Q: What does DFT-PBEsol give for CaSnSe2 in R-3m?
A: The elastic-constant Debye temperature T_D is 272.5 K.

Task: estimate the vdW-DF3-opt1 result for AsGeSe in No. 12.
Answer: mean atomic volume 24.2 A^3/atom
In experiments on AsGeSe (Pnna), the volume is 24.94 Å³/atom (diffraction).

Task: estimate the MS-B86bl result for AlCu2Pt in No. 123.
Answer: enthalpy of formation -0.53 eV/atom

Task: estimate the SevenNet-l3i5 (machine-learned potential) result for GaIn3As4 in P-3m1.
Answer: enthalpy of formation -0.02 eV/atom

Q: What does PET-OMAD-S+D3(BJ) (machine-learned potential) give for ordered AlPSe2.5S0.5 in No. 8?
A: The incompressibility is 28 GPa.

Task: estimate the DFT-PBEsol result for copper germanium sulfide in No. 44.
Answer: electronic density of states near the Fermi level (within about 0.2 eV) 0.092 states/eV per atom, shear modulus (VRH average) 34.82 GPa, isotropic Young's modulus in the Voigt–Reuss–Hill (VRH) scheme 91.95 GPa, Voigt-Reuss-Hill Poisson ratio ν_VRH 0.320, polycrystalline longitudinal elastic wave velocity v_l 5.375 km/s and transverse wave speed c_T in a polycrystalline solid 2.764 km/s
Experimentally, Cu2GeS3 (high-temperature cubic, F-43m) has a longitudinal speed of sound of 5.66 km/s (polycrystal, ultrasonic).

Q: What does HSE06+D3(BJ) give for ordered Hf0.5Zr0.5S2 in No. 10?
A: The computed band gap is 1.69 eV.

Q: What does revTPSS give for CHf2N3Ta2 in No. 99?
A: The enthalpy of formation is -1.34 eV/atom.

Task: estimate the DFT-PBEsol result for Ni5PtRh2 in No. 139.
Answer: magnetic moment per atom 0.46 μB/atom

Q: What does MS2 give for KInCl4 in I-4?
A: The electron effective mass m* is 0.68 m₀.

Task: estimate the DFT (r2SCAN) result for beta-cristobalite silica in No. 122.
Answer: shear modulus (VRH average) 32.63 GPa, isotropic Young's modulus in the Voigt–Reuss–Hill (VRH) scheme 67.47 GPa, stiffness matrix element C11 89.21 GPa, stiffness matrix element C12 -43.93 GPa, stiffness matrix element C13 14.47 GPa and stiffness matrix element C33 89.19 GPa
When SiO2 (amorphous) is measured, the shear modulus is 30 GPa (quartz fiber). When SiO2 (amorphous, vitreous silica) is measured, the Young's modulus is 72 GPa.

Task: estimate the hybrid DFT (HSE06) result for MgO8S2Sr in No. 148 (+3% biaxial strain parallel to (0001)).
Answer: a 4.952 Å, c 21.02 Å, mass per unit volume 3.393 g/cc, mean nearest-neighbour (NN) spacing 1.644 Å, shortest bond length from O to its first coordination sphere 1.474 Å and longest O bond length in the first coordination shell 1.477 Å

Q: What does DFT-PBEsol give for Co3Ga2InSc6 in No. 65?
A: The magnetic moment per atom is 0.15 μB/atom.

Q: What does DFT-PBEsol give for MgCd4S3Te2 in R3m?
A: The mean atomic volume is 28.0 A^3/atom.

Q: What does PET-OMat-S+D3(BJ) (machine-learned potential) give for Al3Ga3S3Se2Te in No. 157 (remark: without LO-TO splitting)?
A: The top zone-centre optical mode is 421 1/cm.

Task: estimate the r2SCAN+rVV10 result for Cu3NiZr4 in No. 123.
Answer: electronic density of states near the Fermi level (within about 0.2 eV) 1.199 states/eV per atom